DFT results

CaPdF6 (space group R-3, No. 148), -3% biaxial strain in the (0001) plane, other dimensions held
functional: HSE06@PBE
theoretical band-gap energy: 4.48 eV

NbMoTiVSi4 (space group Pmm2, No. 25), +2.4% biaxial strain in the (010) plane, other dimensions held
functional: DFT-LDA
mean density of states in a window of roughly ±0.2 eV centred on EF: 0.578 states/eV per atom
E_strained − E_unstrained: 17.34 meV/atom
avg. in-plane stress (+ = tension): 7.617 GPa

VNbC2 (space group P4/mmm, No. 123)
functional: PET-MAD-S 1.6 (machine-learned potential)
c44: 111.1 GPa

Ta3WSi2 (space group C2, No. 5)
functional: DFT (PBE)
cell volume per atom: 15.9 Å^3/atom

γ-nickel
functional: DFT (PBE)
mean density of states in a window of roughly ±0.2 eV centred on EF: 1.590 states/eV per atom
average Fermi velocity: 2.960 10⁵ m/s
spin polarisation of the electronic states near the Fermi level: -78.97 %
maximum local spin moment: 0.680 μB
measured: ordered moment = 0.6 μB (for Ni, reduced to saturation at 0 K)

CuGaAsBr (space group I212121), -0.75% uniaxial strain along [100]
functional: PW91
cell volume per atom: 25.1 Å^3/atom

moncheite (platinum ditelluride), at 1.5 GPa
functional: r2SCAN+rVV10
cell volume per atom: 24.3 Å^3/atom
measured: PtTe2 (P-3m1) at ambient pressure: volume = 24.43 Å³/atom (diffraction)

B2 RuGa (space group Pm-3m, No. 221)
functional: WC
mean density of states in a window of roughly ±0.2 eV centred on EF: 0.898 states/eV per atom
average Fermi velocity: 4.822 10⁵ m/s

Ag2In2TeSe3 (space group Fmm2, No. 42)
functional: r2SCAN meta-GGA
bulk modulus K: 48 GPa

beta-quartz beryllium fluoride
functional: DFT (PBEsol)
remark: without LO-TO splitting
highest-frequency Γ mode without LO–TO splitting: 870 1/cm

Zr2TaNb2N5 (space group R3m, No. 160)
functional: PET-MAD-S 1.6 (machine-learned potential)
cell volume per atom: 11.4 Å^3/atom

W4S3Se5 (space group Cm, No. 8)
functional: PBE0@PBE
theoretical band-gap energy: 1.91 eV